{"formula": "cubic CuRh2O4", "case": "point defect S_O, 1 in 16", "xc": "r²SCAN", "remark": "doubtful: the cells may differ in a second way, such as a distortion that only some of them made, so their differences needn't come from the stated change", "substitutional energy [eV]": 1.1}
{"formula": "LaZnAl", "sg": "C2/m", "case": "(110) surface, 11.8 Å film", "xc": "r²SCAN", "surface energy [J m-2]": 1.3}
{"formula": "Ge1 O6 Sr1 Te1(11-20) surface", "sg": "P312, No. 149", "case": "5.1 Å film", "xc": "GGA-PBEsol", "electron affinity (EA) [eV]": 4.2}
{"formula": "Au1 Ba3(11-20) surface", "sg": "R-3m, No. 166", "case": "13.8 Å film", "xc": "DFT-LDA", "computed E_gap [eV]": 0.0}
{"formula": "Zr4C2SbS", "sg": "P-6m2", "case": "(11-20) surface, 6.8 Å film", "xc": "GGA-PBEsol", "computed E_gap [eV]": 0.0}
{"formula": "C5 Nb1 Ta4(0 0 1) surface", "sg": "I4/m, No. 87", "case": "4.4 Å film", "xc": "SevenNet-l3i5 (machine-learned potential)", "surface energy [J m-2]": 1.4}
{"formula": "NbAu2", "sg": "Cmcm", "case": "(001) surface, 4.8 Å film", "xc": "r2SCAN+SOC", "remark": "doubtful: it includes the strain energy of another functional's geometry", "surface energy [J m-2]": 1.1}
{"formula": "tetragonal rutile SnO2", "case": "point defect Ge_O, 25% Ge", "xc": "WC", "computed energy separation between the highest filled and lowest empty states [eV]": 0.000}
{"formula": "Ca2NiO4", "sg": "Fd-3m", "xc": "GGA-PBEsol", "E_form [eV/atom]": -1.8}
{"formula": "B2 Ca2 O7 Si1", "sg": "P-42_1m, No. 113", "xc": "HSEsol", "computed Eg (direct) [eV]": 7.715}
{"formula": "H1 K1 Se3", "sg": "P-1, No. 2", "xc": "GGA-PBEsol", "conduction-band effective mass [m_0]": 0.29}
{"formula": "C1 Cu1 N1 S1", "sg": "P6_3mc, No. 186", "case": "point defect Fe_Cu, 1 in 8", "xc": "GGA-PBEsol", "computed largest eigenvalue gap in the neighborhood of the Fermi level [eV]": 0.632, "computed energy separation between the highest filled and lowest empty states [eV]": 0.632, "measured": "undoped C1 Cu1 N1 S1 (P63mc): band gap 3.6 eV"}